At the revTPSS level, Ag₂MoO₄ (Fd3̄m, no. 227) shows a unit-cell edge length a of 9.288 Å. When it is measured, a = 9.26 Å (spinel).
At the r²SCAN+rVV10 level, YCu2 (Imma) shows a unit-cell edge length a of 4.252 Å, a b-axis length of 6.804 Å and a cell length c of 7.217 Å. As measured, it has a = 4.308, b = 6.891, c = 7.303 Å (diffraction, on the paper's own axes).
According to HSE06+D3, CsTbCdSe₃ (Cmcm, no. 63) has a unit-cell edge length a of 4.202 Å, a b-axis length of 15.536 Å and a cell length c of 10.971 Å. As measured, it has a = 4.261, b = 15.832, c = 11.11 Å (153 K, diffraction, on the paper's own axes).
At the HSEsol level, GaBr3 (P21/c) shows a unit-cell edge length a of 9.020 Å, a b-axis length of 5.797 Å, a cell length c of 11.218 Å and a β angle of 107.86 °.
According to BLYP, ThOSe (P4/nmm, no. 129) has a unit-cell edge length a of 4.092 Å and a cell length c of 7.270 Å. When it is measured, a = 4.04, c = 7.02 Å (PbFCl type).
At the rVV10 level, monoclinic Ga₂Se₃ shows a unit-cell edge length a of 6.796 Å, a b-axis length of 11.868 Å, a cell length c of 6.795 Å and a β angle of 108.94 °. As measured, Ga2Se3 (Cc) has a = 6.661, b = 11.652, c = 6.649 Å (X-ray powder diffraction, on the paper's own axes).
According to r2SCAN, Y5Pb3 (P63/mcm) has a unit-cell edge length a of 9.038 Å and a cell length c of 6.666 Å.
According to r²SCAN+D4, Ba2GdInSe5 (Cmc21) has a unit-cell edge length a of 4.294 Å, a b-axis length of 18.943 Å and a cell length c of 13.366 Å. Measurements on it find a = 4.269, b = 18.79, c = 13.269 Å (153 K, diffraction, on the paper's own axes).
According to vdW-DF2, Sb2O5 (C2/c) has a unit-cell edge length a of 13.152 Å, a b-axis length of 4.983 Å, a cell length c of 5.599 Å and a β angle of 103.46 °. Measurements on it find a = 12.65, b = 4.78, c = 5.42 Å (powder, X-ray diffraction, on the paper's own axes).
At the PBEsol level, Cu4O3 (I41/amd) shows a unit-cell edge length a of 5.800 Å and a cell length c of 9.755 Å. In the lab, it shows a = 5.837, c = 9.932 Å.
According to HSE06, α-Fe₂O₃ (R3̄c, no. 167) has a unit-cell edge length a of 5.028 Å and a cell length c of 13.750 Å. When it is measured, a = 5.035 Å (α, corundum, 298 K).
According to r²SCAN+D3, jeppeite (K2Ti6O13) (C2/m) has a unit-cell edge length a of 15.526 Å, a b-axis length of 3.779 Å, a cell length c of 9.112 Å and a β angle of 99.64 °.
According to r2SCAN, α-FeP4 (P21/c) has a unit-cell edge length a of 4.613 Å, a b-axis length of 13.634 Å, a cell length c of 6.994 Å and a β angle of 101.55 °.
According to revPBE+D3, NbSe₃ (P2₁/m, no. 11) has a unit-cell edge length a of 9.745 Å, a b-axis length of 3.430 Å, a cell length c of 15.143 Å and a β angle of 107.37 °.
At the HSE06+D3 level, Na₂CdGe₂Se₆ (Cc, no. 9) shows a unit-cell edge length a of 7.422 Å, a b-axis length of 13.053 Å, a cell length c of 11.911 Å and a β angle of 98.01 °.
At the revPBE level, B2 NiAl (Pm3̄m, no. 221) shows a unit-cell edge length a of 2.910 Å. In experiments on it, a = 2.88 Å (CsCl type, 298 K).
According to optB88-vdW, NbNi3 (Pmmn) has a unit-cell edge length a of 4.253 Å, a b-axis length of 5.108 Å and a cell length c of 4.548 Å. Experimentally, it has a = 4.25, b = 5.11, c = 4.54 Å (diffraction, on the paper's own axes).
At the OFR2 level, ThSi (Pnma, no. 62) shows a unit-cell edge length a of 7.910 Å, a b-axis length of 4.116 Å and a cell length c of 5.861 Å. Experimentally, it has a = 7.88, b = 4.15, c = 5.89 Å (diffraction, on the paper's own axes).
According to HSEsol, BaFeF4 (Cmc21) has a unit-cell edge length a of 4.226 Å, a b-axis length of 14.851 Å and a cell length c of 5.673 Å. As measured, BaFeF4 (Cmc21) has a = 4.24 Å (on the paper's own axes).
At the AM05 level, α-MgH2 (P42/mnm) shows a unit-cell edge length a of 4.503 Å and a cell length c of 3.016 Å. Measurements on it find a = 4.52, c = 3.025 Å (β, rutile type).
At the r²SCAN+D4 level, corundum-type Co₄Nb₂O₉ shows a unit-cell edge length a of 5.130 Å and a cell length c of 14.066 Å. As measured, it has a = 5.174, c = 14.146 Å (297 K, diffraction).
According to r2SCAN, Fe₂MnSi (Fm3̄m, no. 225) has a unit-cell edge length a of 5.568 Å. When it is measured, a = 5.663 Å (L2_1 full Heusler, 300 K, powder XRD).
According to vdW-DF-cx, CeCu₂Si₂ (I4/mmm, no. 139) has a unit-cell edge length a of 4.054 Å and a cell length c of 9.732 Å. Experiment gives it a = 4.102, c = 9.921 Å (ThCr2Si2 type, polycrystal, sample with 2000 ppm Fe, X-ray Guinier powder).
At the BEEF-vdW level, KNbO3 (Pm-3m) shows a unit-cell edge length a of 4.040 Å. In experiments on it, a = 4.007 Å (perovskite, single lattice constant given, cubic cell implied).
According to B3LYP, LaAl (Cmcm, no. 63) has a unit-cell edge length a of 9.584 Å, a b-axis length of 7.861 Å and a cell length c of 5.885 Å.
According to HSEsol, Th₂S₃ (Pnma, no. 62) has a unit-cell edge length a of 10.754 Å, a b-axis length of 3.896 Å and a cell length c of 10.777 Å. When it is measured, a = 10.99, b = 3.96, c = 10.85 Å (diffraction, on the paper's own axes).
According to PBE, AuSe (C2/m, no. 12) has a unit-cell edge length a of 9.692 Å, a b-axis length of 3.734 Å, a cell length c of 6.423 Å and a β angle of 103.06 °. Experiment gives AuSe (C2/m) a = 8.363 Å (powder X-ray diffraction, on the paper's own axes).
At the PBEsol level, D023 ZrAl₃ (I4/mmm, no. 139) shows a unit-cell edge length a of 3.987 Å and a cell length c of 17.178 Å. In the lab, it shows a = 4.01, c = 17.32 Å (tetragonal).
According to r2SCAN, defect chalcopyrite HgGa₂Se₄ has a unit-cell edge length a of 5.807 Å and a cell length c of 10.852 Å. Experiment gives HgGa2Se4 (I-4) a = 5.711, c = 10.814 Å (powder XRD).
According to AM05, monazite-type SrSeO₄ has a unit-cell edge length a of 6.892 Å, a b-axis length of 7.403 Å, a cell length c of 8.676 Å and a β angle of 126.56 °. As measured, it has b = 7.34 Å (single crystal, single-crystal X-ray diffraction, on the paper's own axes).
At the vdW-DF2 level, Bi₂CdS₄ (C2/m, no. 12) shows a unit-cell edge length a of 13.723 Å, a b-axis length of 4.156 Å, a cell length c of 15.277 Å and a β angle of 116.53 °. Experiment gives it a = 13.12, b = 3.986, c = 14.623 Å (single crystal, 296.2 K, single-crystal X-ray diffraction, on the paper's own axes).
At the PBE+D3 level, Ni2TiIn (Fm-3m) shows a unit-cell edge length a of 6.050 Å. When it is measured, a = 6.098 Å (X-ray diffraction).